Calculated properties

vdW-DF-C09 predicts that MoIrAu in #11 has a volume of 15.3 Å³/atom. GW (G0W0@PBE) gives C14H14N4O6 in P-1 (at 6 GPa) a calculated band gap of 4.06 eV. r²SCAN gives CuPdAu7 in #162 a density of 17.12 g/cm³, a mean distance to the nearest neighbour of 2.801 Å, a lattice constant a of 4.999 Å and a lattice constant c of 13.88 Å. r²SCAN predicts that CaAuSb in #186 (+2.4% biaxial strain in the (10-10) plane, other dimensions held) has an energy relative to the unstrained cell of 9.675 meV/atom and a mean in-plane stress, positive in tension of 2.468 GPa. PET-OMat-S (machine-learned potential) predicts that Ag2HgSnSTe3 in #8 has an energy of formation of -0.17 eV/atom. PBEsol predicts that YScInN3 in Imm2 (+0.75% uniaxial strain along [001]) has a longest distance from Sc to its first shell of neighbours of 2.341 Å and a mean transverse strain of -0.174 %. r²SCAN gives Ti3InN2 in P63/mmc (at 16 GPa) a lattice constant a of 2.980 Å, a lattice constant c of 18.41 Å, a density of 6.717 g/cm³, a mean distance to the nearest neighbour of 2.185 Å and a mean distance from the Ti site to its first shell of neighbours of 2.071 Å. PBEsol predicts that TaNbSn4 in #97 has an elastic constant C33 of 195.4 GPa, an elastic constant C44 of 54.60 GPa, a Poisson's ratio (Hill average) of 0.272, a longitudinal speed of sound in a polycrystal of 4.470 km/s, a transverse speed of sound in a polycrystal of 2.502 km/s and an elastic Debye temperature of 296.6 K. GLLB-SC predicts that Pb2Cd2SSe3 in #8 has a hole mass (harmonic mean over directions) of 0.529 m_e. r²SCAN+rVV10 gives TiPtS2Se2 in #164 (-1.5% biaxial strain in the (11-20) plane) a strain normal to the (11-20) plane of 0.636 %. PBEsol gives LaFe3O4 in Pm-3n (remark: doubtful) a volume of 11.0 Å³/atom. MACE-MPA-0 (machine-learned potential) gives ErRhIn5 in #123 a volume of 23.3 Å³/atom. HSE06 gives TaNiB in #63 (at 2 GPa) a volume of 10.9 Å³/atom. LDA predicts that Pt2Zr2O in #123 has an elastic constant C33 of 346.4 GPa, an elastic constant C44 of 59.36 GPa, a Poisson's ratio (Hill average) of 0.369, a longitudinal speed of sound in a polycrystal of 4.809 km/s, a transverse speed of sound in a polycrystal of 2.193 km/s and an elastic Debye temperature of 296.8 K. r²SCAN gives MgCuZn2O4 in I-42m (on the lattice of MgCdZn2O4) a net moment of 0.12 μB/atom. PBEsol predicts that PdCu2Zn2 in #166 has a volume of 12.8 Å³/atom. r²SCAN gives Zn3N2 in Fmmm a density of states within about 0.2 eV of the Fermi level of 0.061 states/eV per atom. r²SCAN predicts that ZrPtGe in #62 has a volume of 17.1 Å³/atom. Experiment gives it a volume of 16.91 Å³/atom (295 K, diffraction). PBEsol gives ZnGaSiN3 in Cc a mean electron mass of 0.28 m_e. TM predicts that GdMnSi in #129 (+1% biaxial strain in the (100) plane) (remark: doubtful) has a density of states within about 0.2 eV of the Fermi level of 0.792 states/eV per atom, a spin polarisation near the Fermi level of 36.90 % and a largest spin moment on one atom of 6.903 μB. TM gives Fe3Co3Pd2 in #99 (at 3 GPa) a net moment of 1.77 μB/atom. r²SCAN gives Pt9LiAg2 in P-3m1 (-1.6% biaxial strain in the (0001) plane) a density of states within about 0.4 eV of the Fermi level of 0.709 states/eV per atom, an energy relative to the unstrained cell of 9.416 meV/atom and a mean in-plane stress, positive in tension of -6.370 GPa. rSCAN predicts that Ag2ZrSSe2 in #36 has a calculated smallest direct gap of 1.102 eV. PBEsol predicts that AgScSeS in R3m has a calculated band gap of 0.96 eV.